Simulation summary

With DFT-PBEsol, we obtain for rock-salt CdS (space group Fm-3m) (+0.5% uniaxial strain along [110]) a volume of 19.8 A^3/atom. Measurements on unstrained CdS (F-43m) find a volume of 24.81 Å³/atom (diffraction). With BEEF-vdW, we obtain for YPdAgGe2 (space group I-4m2) a volume of 19.4 A^3/atom. Calculations on ordered CuGa0.5In1.5 (space group P-4m2) with GAM yield a volume of 21.9 A^3/atom. With MACE-MPA-0 (machine-learned potential), we obtain for ordered Hg0.2Zn0.8Te (space group R3m) (uniaxially strained by +3% along [1-100]) a volume of 31.6 A^3/atom. With MEAM (force field), we obtain for CoNi5 (space group P2/m) a volume of 11.0 A^3/atom. Calculations on NbVO5 (space group Pmn21) with DFT-r2SCAN yield a volume of 13.1 A^3/atom. Calculations on Nb2SiP (space group P4mm) with rVV10 yield a volume of 16.2 A^3/atom. Calculations on ScPt5P (space group P4/mmm) with OFR2 yield a volume of 15.4 A^3/atom.